DFT (PBEsol) predicts that trigonal CsMnInCl6 in No. 149 has a calculated band gap of 1.68 eV.
hybrid DFT (HSE06) predicts that a (11-20)-oriented trigonal NaAgCdSe2 surface in No. 156 (t_film = 8.7 Å) has a calculated band gap of 2.11 eV.
OFR2 gives monoclinic Cd4Hg2Se5Te in No. 8 (remark: doubtful: the gap is so narrow that the bands may be crossed or inverted) a calculated band gap of 0.04 eV.
DFT (PBEsol) gives tetragonal Ca2Mg3InZn8 in No. 115 a calculated band gap of 0.00 eV.
DFT (r2SCAN) gives AuCu5 in Cmmm a calculated band gap of 0.00 eV.
TPSS gives an ultrathin sheet of monoclinic HgTeSe2 in No. 12 (5 ML) a calculated band gap of 0.59 eV.
HSE12s gives hexagonal YFBr2 in No. 194 a calculated band gap of 5.22 eV.
hybrid DFT (HSE06) gives a (001)-oriented tetragonal Au4Al surface in No. 87 (t_film = 9.5 Å) a calculated band gap of 0.00 eV. Experimentally, bulk Au4Al (P213) has a band gap of 0 eV (a metal, no gap).
DFT (LDA) predicts that a (11-20)-oriented trigonal PtSeTe surface in No. 156 (t_film = 9.9 Å) has a calculated band gap of 0.00 eV.
hybrid DFT (HSE06) predicts that rhombohedral Mn5Te6 in No. 148 (remark: doubtful: it relaxed to a cell whose proportions differ from the given one's by over 8%) has a calculated band gap of 0.00 eV.
rSCAN predicts that tetragonal Cs2MgMnF6 in No. 123 has a calculated band gap of 3.70 eV.
HSE12 predicts that monoclinic Y2CoSi2 in No. 12 has a calculated band gap of 0.00 eV.
SOGGA11 predicts that orthorhombic Ti3Pb in No. 63 has a calculated band gap of 0.00 eV.
hybrid DFT (HSE06) gives the (10-10) surface of SrZnO2 in P3121 (6.5 Å film) a calculated band gap of 3.35 eV. Experimentally, SrZnO2 (Pnma) has a band gap of 3.95 eV (nanostructure, optical absorption edge).
DFT (PBEsol) predicts that monoclinic TaWB2 in No. 6 has a calculated band gap of 0.00 eV.
DFT (r2SCAN) predicts that a (001)-oriented anticotunnite magnesium silicide surface (t_film = 8.0 Å) has a calculated band gap of 0.00 eV. When bulk Mg2Si (antifluorite, Fm-3m) is measured, the band gap is 0.77 eV (0 K).
DFT (PBEsol) gives the (010) surface of La2PtSn2 in C2/m (7.0 Å film) a calculated band gap of 0.00 eV.
hybrid DFT (HSE06) gives a (100)-oriented tetragonal Zn5SSe2Te2 surface in No. 119 (t_film = 6.1 Å) a calculated band gap of 2.35 eV.
hybrid DFT (HSE06) predicts that the (100) surface of V2Ni13 in P-1 (8.5 Å film) has a calculated band gap of 0.00 eV.
hybrid DFT (HSE06) gives Sr6CuAg5Zn6 in P-62m a calculated band gap of 0.00 eV.
HSE12 predicts that HfPd4Zn5 in P4/mmm has a calculated band gap of 0.00 eV.
HSEsol predicts that a (100)-oriented tetragonal BaPd2InGe surface in No. 129 (t_film = 4.5 Å) has a calculated band gap of 0.00 eV.
r2SCAN+D3(BJ) gives Hf3TiS6Se2 in Cm a calculated band gap of 0.66 eV.
HSEsol predicts that tetragonal Li4Be2SnGe in No. 115 has a calculated band gap of 0.34 eV.
DFT (LDA) gives a (110)-oriented tetragonal Y2NiIn surface in No. 123 (t_film = 7.2 Å) a calculated band gap of 0.00 eV.
HSE03 predicts that the (110) surface of Hf2Zr2NbN5 in I4mm (9.0 Å film) has a calculated band gap of 0.00 eV.
DFT (LDA) gives a (101)-oriented tetragonal Cs2TeCl4I2 surface in No. 139 (t_film = 12.5 Å) a calculated band gap of 2.14 eV.
rVV10 predicts that an ultrathin sheet of monoclinic ordered ZrSe1.5Te0.5 in No. 8 (1L) has a calculated band gap of 0.00 eV.
hybrid DFT (HSE06) predicts that monoclinic Au3In3S3Te2Se in No. 8 has a calculated band gap of 0.00 eV.
hybrid DFT (HSE06) predicts that a (100)-oriented tetragonal PtNi3Al4 surface in No. 139 (t_film = 4.1 Å) has a calculated band gap of 0.00 eV.
hybrid DFT (HSE06) predicts that the (001) surface of Sc2TiO5 in Cmcm (20.0 Å film) has a calculated band gap of 4.96 eV.
DFT (r2SCAN) predicts that the (11-20) surface of MgCd4S3Se2 in R3m (6.3 Å film) has a calculated band gap of 2.24 eV.